PBEsol run on tetragonal Ti3SiCN3 in P4mm finished: lowest optical phonon at the zone centre (negative if imaginary) = -279.6 cm⁻¹
PET-OMat-S (machine-learned potential) run on HfZrTiN3 in I4mm finished: lowest optical phonon at the zone centre (negative if imaginary) = 136.9 cm⁻¹
revPBE run on cubic Mg2Sn finished: lowest optical phonon at the zone centre (negative if imaginary) = 195.7 cm⁻¹
r²SCAN run on fluorite-type CoSi2, +1.5% [001] uniaxial strain finished: lowest optical phonon at the zone centre (negative if imaginary) = 323.2 cm⁻¹, resistivity from phonons at 300 K (in the basal plane) = 9.273 μΩ cm, resistivity from phonons at 300 K (along c) = 8.825 μΩ cm, electron-phonon coupling constant λ = 0.390, electrons' mean free path at 300 K = 10.90 nm; vs expt.: unstrained CoSi2 (Fm-3m): resistivity = 17.2 μΩ cm (single crystal, 298 K, high residual resistivity from defects); unstrained CoSi2 (fluorite, Fm-3m): resistivity = 15 μΩ cm (298 K, approximate)
GFN1-xTB (tight binding) run on In3P2As in I-4m2 finished: lowest optical phonon at the zone centre (negative if imaginary) = 36.88 cm⁻¹
PBEsol run on rhombohedral LaAlO3 in R-3c, pressure: 9 GPa (remark: doubtful: the differences between the cells may be largely numerical noise or rounding) finished: lowest optical phonon at the zone centre (negative if imaginary) = 26.17 cm⁻¹
PBEsol run on rock salt ScSb in Fm-3m, (110) plane strained biaxially by +0.5% finished: lowest optical phonon at the zone centre (negative if imaginary) = 214.9 cm⁻¹, electron-phonon coupling constant λ = 0.117, electrons' mean free path at 300 K = 25.30 nm
PBEsol run on zinc blende InP in F-43m, (001) plane strained biaxially by -1.5% finished: lowest optical phonon at the zone centre (negative if imaginary) = 299.0 cm⁻¹, mean lattice thermal conductivity at 300 K = 64.66 W/(m K), lattice thermal conductivity across the c axis at 300 K = 63.18 W/(m K), lattice thermal conductivity along the c axis at 300 K = 67.63 W/(m K), mean lattice thermal conductivity at 300 K with a single isotope of each element = 65.41 W/(m K); vs expt.: InP (F-43m): thermal conductivity = 0.68 W/(cm K) (300 K, n-type); unstrained InP (F-43m): thermal conductivity = 68 W/(m K) (300 K, handbook value); unstrained InP (zincblende, F-43m): thermal conductivity = 68 W/(m K) (298 K)